[hybrid DFT (HSE06)] Sr4As2Te (space group #122): computed band gap = 2.22 eV
[evGW0] red zinc diphosphide: computed band gap = 2.35 eV [measured: band gap = 2.22 eV (4.2 K, indirect absorption edge)]
[DD-r2SCANH with spin-orbit coupling] HfSn2O6 (space group #136): computed band gap = 5.34 eV
[hybrid DFT (HSE06)] ordered W0.75Mo0.25As2Te2 (space group #160): computed band gap = 0.96 eV
[hybrid DFT (HSE06)] BaSiAs2 (space group #122): computed band gap = 1.22 eV
[HSE06+D3] CdIn2SnAs4 (space group #121): computed band gap = 0.51 eV
[r2SCAN+rVV10] hafnium pentatelluride (space group #63): computed band gap = 0.00 eV [measured: band gap = 0.01 eV (single crystal, 4.2 K, magneto-infrared Landau level spectroscopy)]
[hybrid DFT (HSE06)] Ba2La12PdTe13 (space group R-3): computed band gap = 0.00 eV
[an optimally tuned hybrid with spin-orbit coupling] spinel CdSc2S4: computed band gap = 2.40 eV [measured: band gap = 2.3 eV (spinel)]
[hybrid DFT (HSE06)] Mg6MnO8 (space group Cmcm): computed band gap = 4.41 eV
[hybrid DFT (HSE06)] BaSr2Cu2Sc2O5Se2 (space group #139): computed band gap = 2.84 eV
[DD-r2SCANH with spin-orbit coupling] Ca2AlAsO6 (space group P21/c): computed band gap = 6.07 eV
[hybrid DFT (HSE06)] NaLi4Mg4Zn5BeAl5Te20 (space group #1): computed band gap = 2.77 eV
[DFT (r2SCAN)] InTaO3 (space group #227): computed band gap = 0.00 eV
[r2SCAN+rVV10] Cs2Ag (space group #164): computed band gap = 0.00 eV
[r2SCAN+rVV10] Mg6SbAsN2 (space group #51): computed band gap = 1.56 eV